TiPt12Sn3 (P4/mmm), neutral vacant Pt site (site 4 of 5), 32-atom cell, from the pure elements by r²SCAN -> formation energy 1.25 eV
Fe2Pt3Ni (P4/mmm), (110) surface, 7.6 Å film by r²SCAN -> surface energy 2.28 J/m²
Sc2Sb, thin (101)-oriented layer, about 7 Å thick, with Cu for the outermost Sc by v2-sregTM -> density of states within about 0.2 eV of the Fermi level 0.384 states/eV per atom
gamma-molybdenum monocarbide, Ni substitutional on Mo, 1 in 18 by r²SCAN -> substitution energy 3.25 eV
Ta4Ru3RhGa2Al2 (Imm2) by r²SCAN -> volume 15.1 Å³ per atom
(001)-oriented GdLuO3 surface (Pnma), 11.2 Å film by GGA-PBEsol -> net magnetic moment 1.40 μB per atom
In8Te3Se3S2 (Pm), neutral S-on-Se antisite defect (site 3 of 3), 32-atom cell, from the pure elements by rVV10 -> formation energy -0.24 eV
NaTl3Br4 (Cmmm) by GGA-PBEsol -> formation energy -1.07 eV per atom
Ba2Ag4Bi3Sb (P-4m2), neutral vacant Ba site, 30-atom cell, from the pure elements by MS-PBEl (remark: doubtful: it includes the strain energy of another functional's geometry) -> formation energy 3.69 eV
silver(III) oxide (Fdd2) by PET-MAD-S 1.6 (machine-learned potential) -> volume 12.4 Å³ per atom [expt.: volume = 12.36 Å³/atom (diffraction)]
Ti6Pt7Al16 (Fm-3m), Ga substitutional on Al (13-fold site), 1 in 16 by GGA-PBEsol -> density of states within about 0.4 eV of the Fermi level 0.338 states/eV per atom
(010)-oriented Cs4RhO4 surface (C2/m), 9.9 Å film by HISS -> electron affinity 2.41 eV
Ti4Fe2Ir4Pd2ZnGa3 (Fmm2) by v2-sregTM -> density of states within about 0.4 eV of the Fermi level 0.348 states/eV per atom, spin polarisation near the Fermi level 17.61 %, largest spin moment on one atom 0.838 μB
Li2PdSb (F-43m), neutral vacant Li site (next to 4 Li and 4 Sb), 32-atom cell, from the pure elements by PET-OMAD-S (machine-learned potential) -> formation energy 0.90 eV
Ca3Hf2TaN6 (C2/m) by PET-OMat-S (machine-learned potential) -> volume 12.8 Å³ per atom
Hf3Pd2NiGaAl2 (Amm2), (010) surface, 18.2 Å film by LDA -> work function 4.32 eV